Simulation summary

When Sr$_{4}$Au$_{3}$Sb (No. 139) (under biaxial strain of +2% in the (001) plane) is calculated with LDA (VWN), the density of states within about 0.2 eV of the Fermi level is 0.572 states/eV per atom. When BaNi$_{2}$Ga$_{5}$ (No. 71) is calculated with DFT (PBEsol), the lowest optical phonon at the zone centre (negative if imaginary) is 55.23 cm⁻¹. When Ni$_{2}$AgSn$_{6}$ (No. 12) (under biaxial strain of +0.75% in the (001) plane) is calculated with DFT (PBEsol), the volume is 21.0 Å³ per atom. When RuMo$_{3}$ (No. 11) (at 12 GPa) is calculated with DFT (PBEsol), the volume is 14.4 Å³ per atom. When AsSCl (No. 2) is calculated with HSE06+D3(BJ), the computed band gap is 2.70 eV. When MgSc$_{3}$C (No. 65) is calculated with MACE-MPA-0 (machine-learned potential), the formation energy is -0.33 eV per atom. We ran WC on Sr$_{2}$RuAlSe$_{6}$ (No. 225) and found that its density of states within about 0.2 eV of the Fermi level is 0.877 states/eV per atom, its spin polarisation near the Fermi level is 6.59 % and its largest spin moment on one atom is 0.952 μB. We ran r2SCAN meta-GGA on Al$_{4}$Ni$_{3}$Ag (No. 115) and found that its volume is 13.2 Å³ per atom. We ran PET-OMAD-S (machine-learned potential) on MgZnPt$_{6}$ (No. 225) ((111) biaxial strain, ε$_{∥}$ = -2.4%, ε$_{⊥}$ = 0) and found that its energy relative to the unstrained cell is 25.66 meV/atom and its mean in-plane stress, positive in tension is -12.82 GPa. We ran HSE06 hybrid DFT on ZrAgAl (P-62m) (remark: without LO-TO splitting) and found that its highest zone-center phonon is 318 cm⁻¹. We ran DFT (PBEsol) on Pd$_{2}$CuAl$_{4}$ (No. 166) and found that its volume is 15.0 Å³ per atom. We ran DFT (PBEsol) on Au4AgIn (Cmmm) and found that its formation energy is -0.09 eV per atom. We ran r2SCAN meta-GGA on InGa$_{6}$N$_{7}$ (No. 160) and found that its lattice constant a is 3.232 Å, its lattice constant c is 55.73 Å, its density is 6.235 g/cm³, its mean distance to the nearest neighbour is 1.955 Å, its shortest distance from Ga to its first shell of neighbours is 1.921 Å and its longest distance from Ga to its first shell of neighbours is 1.973 Å. When NaCrTe2 (P-3m1) is calculated with DFT-LDA, the magnetic moment is 0.75 μB per atom. Experiment gives it a saturation moment per atom of 0.65 μB (single crystal, in a saturating field, 2 K, SQUID magnetometry). When Mn3Cu3Se8 (R-3m) (spins parallel) is calculated with r2SCAN meta-GGA, the volume is 20.0 Å³ per atom. We ran SevenNet-l3i5 (machine-learned potential) on HfZrTi$_{2}$Ni$_{2}$Ru$_{2}$ (No. 115) (remark: without LO-TO splitting) and found that its highest zone-center phonon is 219 cm⁻¹. We ran DFT (PBEsol) on MnCu$_{5}$ (No. 65) and found that its density of states within about 0.2 eV of the Fermi level is 0.441 states/eV per atom, its spin polarisation near the Fermi level is -38.32 % and its largest spin moment on one atom is 3.499 μB. When CoSnF$_{6}$ (No. 87) (FM spin arrangement) is calculated with r2SCAN meta-GGA (remark: doubtful: the run may have ended in a false, metastable or unconverged electronic or spin state), the computed band gap is 0.00 eV. When Li$_{2}$MnSiSe$_{4}$ (No. 121) is calculated with DFT (PBEsol), the largest spin moment on one atom is 4.101 μB. When BaIrGe (No. 129) is calculated with SCAN (remark: doubtful: it includes the strain energy of another functional's geometry), the formation energy is -0.70 eV per atom. When Mg6TiO8 (Fm-3m) (+2% uniaxial strain along [001]) is calculated with r2SCAN meta-GGA, the volume is 10.1 Å³ per atom. We ran r2SCAN meta-GGA on Cd$_{2}$Mg$_{3}$S$_{3}$Se$_{2}$ (No. 44) (under biaxial strain of +0.8% in the (010) plane) (remark: doubtful) and found that its hole mass (harmonic mean over directions) is 0.557 m_e. When Rb$_{3}$KIn$_{4}$Bi$_{4}$H$_{4}$ (No. 160) is calculated with r2SCAN meta-GGA, the volume is 32.0 Å³ per atom. We ran DFT-LDA on CaCuFeGe$_{2}$ (No. 119) (under biaxial strain of +2.4% in the (001) plane) (remark: not the ground state) and found that its density of states within about 0.2 eV of the Fermi level is 0.749 states/eV per atom, its spin polarisation near the Fermi level is -33.71 % and its largest spin moment on one atom is 1.844 μB.